Simulation summary

Hg₅PbS₃Se₃ in #156 was studied in PBEsol, where its volume equals 28.5 Å³ per atom. C₁₂O₁₂Ru₄S₄ in #217 was studied in optB88-vdW, where its volume equals 15.7 Å³ per atom. half-Heusler TiPtGe in #216 was studied in PBEsol, where its volume equals 17.3 Å³ per atom. HfCrN in P4/nmm (+2% uniaxial strain along [001]) was studied in BLYP, where its volume equals 12.5 Å³ per atom. Within PBEsol, Sc₅Sn₄ in #12 is found to have a volume of 22.2 Å³ per atom. K₄Cu₂AsSb in #38 (-1% uniaxial deformation along [100]) was studied in PBEsol, where its volume equals 29.2 Å³ per atom. carbon dioxide (CO₂) in #64 was studied in rVV10, where its volume equals 14.0 Å³ per atom. In the lab, CO2 (Pa-3) shows a volume of 14.82 Å³/atom (150 K, diffraction). Within PET-OMat-S (machine-learned potential), cubic BaTiO3 in Pm-3m (at 4 GPa) is found to have a volume of 12.8 Å³ per atom. When BaTiO3 (Pm-3m) at ambient pressure is measured, the volume is 12.87 Å³/atom (diffraction). Within LDA, CuYS2 in P-4m2 is found to have a volume of 21.8 Å³ per atom. As measured, CuYS2 (Pnma) has a volume of 21.06 Å³/atom (diffraction). Within SevenNet-0 (machine-learned potential), Ti₃Sn in #221 (under biaxial strain of -0.8% in the (001) plane) is found to have a volume of 18.0 Å³ per atom. Ta4TiV3Fe4 in P2/m was studied in PBEsol, where its volume equals 13.6 Å³ per atom. NiMo2Si2 in C2/m (+1% uniaxial strain along [001]) was studied in r2SCAN, where its volume equals 13.3 Å³ per atom. Within rev-vdW-DF2, Ti₂TaS₂Se₄ in #156 is found to have a volume of 21.5 Å³ per atom. Within SevenNet-0 (machine-learned potential), MnFeCo₂Pd₄ in #25 is found to have a volume of 14.0 Å³ per atom. NbZr₃Se₅Te₃ in #156 was studied in BEEF-vdW, where its volume equals 28.9 Å³ per atom. Ca₂Rh in #140 was studied in r2SCAN, where its volume equals 25.7 Å³ per atom. normal spinel magnesium orthostannate in #227 was studied in TPSS, where its volume equals 11.5 Å³ per atom. Within PBEsol, Rb₃KCa₂Pb₂ in #6 (under biaxial strain of +1% in the (100) plane) is found to have a volume of 49.9 Å³ per atom. LiBi in #194 was studied in TPSS, where its volume equals 23.0 Å³ per atom. PbCdSn₂Te₄ in #74 was studied in PET-OMat-S (machine-learned potential), where its volume equals 32.5 Å³ per atom. KNiO₆I in #149 (-1.2% uniaxial deformation along [0001]) was studied in PET-OMat-S (machine-learned potential), where its volume equals 14.8 Å³ per atom. Within rev-vdW-DF2, Cs₃RbF₄ in #229 is found to have a volume of 23.1 Å³ per atom. Within PBEsol, Ta₄V₆GeSi in #164 is found to have a volume of 14.4 Å³ per atom. Within rev-vdW-DF2, rock-salt SrO in Fm-3m is found to have a volume of 17.2 Å³ per atom. Measurements on it find a volume of 14.99 Å³/atom (diffraction). Within HSEsol, TiV₄Mo in #216 is found to have a volume of 13.8 Å³ per atom. ScAl₂SiNO in #166 was studied in r2SCAN, where its volume equals 13.5 Å³ per atom. ZrNiGe₄ in #123 (under biaxial strain of +2% in the (001) plane) was studied in MACE-MPA-0 (machine-learned potential) (remark: doubtful: it relaxed to a cell whose proportions differ from the given one's by over 8%), where its volume equals 18.9 Å³ per atom. Within r2SCAN, LiNbRhIn in #216 is found to have a volume of 15.7 Å³ per atom. Within rVV10, WHfTe4 in Cm is found to have a volume of 28.1 Å³ per atom. Within HSE06+D3, α-krypton(II) fluoride in #139 (under an applied pressure of 1 GPa) is found to have a volume of 18.4 Å³ per atom. Within SevenNet-0 (machine-learned potential), Ni₂In₃ in #164 is found to have a volume of 18.1 Å³ per atom. When it is measured, the volume is 17.65 Å³/atom (diffraction). CoGa2O6 in Pnnm (no spin) was studied in PBEsol, where its volume equals 9.9 Å³ per atom.